formula & symmetry & system & theory & remark & result & observed \\
\hline
InAl3AsSb3 & Pm & - & GW (G0W0 from r²SCAN) & - & calculated widest gap near the Fermi level 0.897 eV; calculated gap between filled and empty levels 0.897 eV & - \\
KCu2NbSe4 & Pm & Sb substituting for Se (next to 1 Cu and 1 Nb), 1 in 16 & EV93 & doubtful & calculated widest gap near the Fermi level 0.879 eV & - \\
platinum monosulfide & P4$_{2}$/m & - & DD-r²SCANH & - & calculated widest gap near the Fermi level 0.836 eV; calculated gap between filled and empty levels 0.836 eV & PtS (tetragonal, B17, P42/mmc): band gap 0.64 eV (polycrystal, thermal gap, p-type) \\
gold monoiodide & Cmme & S$_{I}$ defect, sublattice concentration 1/16 & DD-r²SCANH & - & calculated widest gap near the Fermi level 1.556 eV; calculated gap between filled and empty levels 0.606 eV; net spin moment of the cell 1 μB; largest spin moment on one atom 0.552 μB & - \\
ordered Hf$_{0.5}$Ti$_{0.25}$Zr$_{0.25}$O$_{2}$ & I$\bar{4}$ & neutral Zr$_{Hf}$ defect (8-fold site), 48-atom supercell & B3LYP & - & calculated widest gap near the Fermi level 5.316 eV; calculated gap between filled and empty levels 5.316 eV & - \\
calcium molybdate & I4$_{1}$/amd & - & hybrid DFT (HSE06) & - & calculated widest gap near the Fermi level 5.282 eV; calculated gap between filled and empty levels 5.282 eV & CaMoO4 (tetragonal scheelite, I41/a): band gap 3.79 eV (powder, UV-vis diffuse reflectance) \\
langasite-type La$_{3}$Ga$_{5}$SnO$_{14}$ & - & Ge$_{Ga}$ defect (site 2 of 2), sublattice concentration 1/10 & hybrid DFT (HSE06) & - & calculated widest gap near the Fermi level 4.801 eV; calculated gap between filled and empty levels 0.000 eV & undoped La3Ga5SnO14 (P321): band gap 4.6 eV (UV-vis absorption edge) \\
orthorhombic barium disilicide & - & F$_{Si}$ defect (site 1 of 3), 3.12% F doping & hybrid DFT (HSE06) & - & calculated widest gap near the Fermi level 0.785 eV; calculated gap between filled and empty levels 0.785 eV; net spin moment of the cell 1 μB & undoped BaSi2 (orthorhombic BaSi2 type, Pnma): band gap 1.3 eV (300 K, indirect) \\
HgZn3S4 & Pm & neutral S vacancy (site 3 of 8), 32-atom cell & hybrid DFT (HSE06) & - & calculated widest gap near the Fermi level 2.102 eV; calculated gap between filled and empty levels 2.102 eV & - \\
stannite Cu2ZnSiTe4 & I-42m & Zr substituting for Zn, 1 in 5 & TM & - & calculated widest gap near the Fermi level 0.299 eV; calculated gap between filled and empty levels 0.099 eV & undoped Cu2ZnSiTe4 (tetragonal, I-42m): band gap 1.47 eV \\
orthorhombic silicon disulfide & Ibam & Te$_{Si}$ defect, sublattice concentration 1/16 & r²SCAN+D3(BJ) & - & calculated widest gap near the Fermi level 2.366 eV; calculated gap between filled and empty levels 2.366 eV & - \\
ZnBi$_{2}$F$_{12}$ & - & neutral V$_{F}$ defect (site 3 of 6) in a sheet, 30-atom supercell & hybrid DFT (HSE06) & doubtful: a missing or small moment may come from starting with too little spin, or none & calculated widest gap near the Fermi level 4.304 eV; calculated gap between filled and empty levels 0.000 eV; net spin moment of the cell 0.000 μB; largest spin moment on one atom 0.000 μB & - \\
CsY2F7 & Cmmm & neutral F vacancy (site 3 of 3), 40-atom cell & hybrid DFT (HSE06) & - & calculated widest gap near the Fermi level 6.644 eV; calculated gap between filled and empty levels 1.615 eV; net spin moment of the cell 1 μB; largest spin moment on one atom 0.062 μB & - \\
hexagonal InGaO$_{3}$ & - & - & TM & - & calculated widest gap near the Fermi level 1.687 eV; calculated gap between filled and empty levels 1.687 eV & InGaO3 (β-Ga2O3 type, C2/m): band gap 3.3 eV (approximate) \\
MgMnF$_{4}$ & P2$_{1}$/c & O$_{F}$ defect (next to 1 Mg and 2 Mn), sublattice concentration 1/24 & hybrid DFT (HSE06) & - & calculated widest gap near the Fermi level 3.093 eV; calculated gap between filled and empty levels 3.093 eV; net spin moment of the cell 1 μB; largest spin moment on one atom 4.441 μB & - \\
ordered Mg$_{0.625}$Zn$_{0.375}$O & R$\bar{3}$m & Cd$_{Zn}$ defect (site 1 of 2), 11.1% Cd doping & hybrid DFT (HSE06) & - & calculated widest gap near the Fermi level 3.577 eV; calculated gap between filled and empty levels 3.577 eV & - \\
zinc nitride & Ia$\bar{3}$ & Co$_{Zn}$ defect, sublattice concentration 1/24 & hybrid DFT (HSE06) & - & calculated widest gap near the Fermi level 0.864 eV; calculated gap between filled and empty levels 0.864 eV; net spin moment of the cell 3 μB; largest spin moment on one atom 2.496 μB & Zn3N2 (Ia-3): optical gap 1.52 eV (film, direct transition assumed, optical absorption) \\
GaSI & Pmn2$_{1}$ & neutral V$_{I}$ defect, 36-atom supercell & r²SCAN+D3(BJ) & - & calculated widest gap near the Fermi level 1.898 eV; calculated gap between filled and empty levels 0.000 eV & - \\
MgNiO3 & R-3 & - & r²SCAN+rVV10 & - & calculated widest gap near the Fermi level 1.642 eV; calculated gap between filled and empty levels 1.642 eV & - \\
GaAl2PSb2 & Cm & As substituting for P, 1 in 6 & hybrid DFT (HSE06) & - & calculated widest gap near the Fermi level 1.369 eV; calculated gap between filled and empty levels 1.369 eV & - \\
ordered CdS$_{0.1}$Se$_{0.5}$Te$_{0.4}$ & P1 & neutral V$_{Se}$ defect (site 5 of 5), 40-atom supercell & optB88-vdW & - & calculated widest gap near the Fermi level 0.425 eV; calculated gap between filled and empty levels 0.425 eV & - \\
TaVIr$_{2}$Ge$_{2}$ & Pm & neutral Ir$_{Ta}$ defect (site 2 of 4), 48-atom supercell & hybrid DFT (HSE06) & - & calculated widest gap near the Fermi level 0.861 eV; calculated gap between filled and empty levels 0.861 eV & - \\
Mg2Cd3Zn3O8 & Pm & - & DD-r²SCANH & - & calculated widest gap near the Fermi level 2.857 eV; calculated gap between filled and empty levels 2.857 eV & - \\
MgZnSnO$_{4}$ & Imma & neutral Zn$_{Mg}$ defect, 28-atom supercell & hybrid DFT (HSE06) & - & calculated widest gap near the Fermi level 3.139 eV; calculated gap between filled and empty levels 3.139 eV & - \\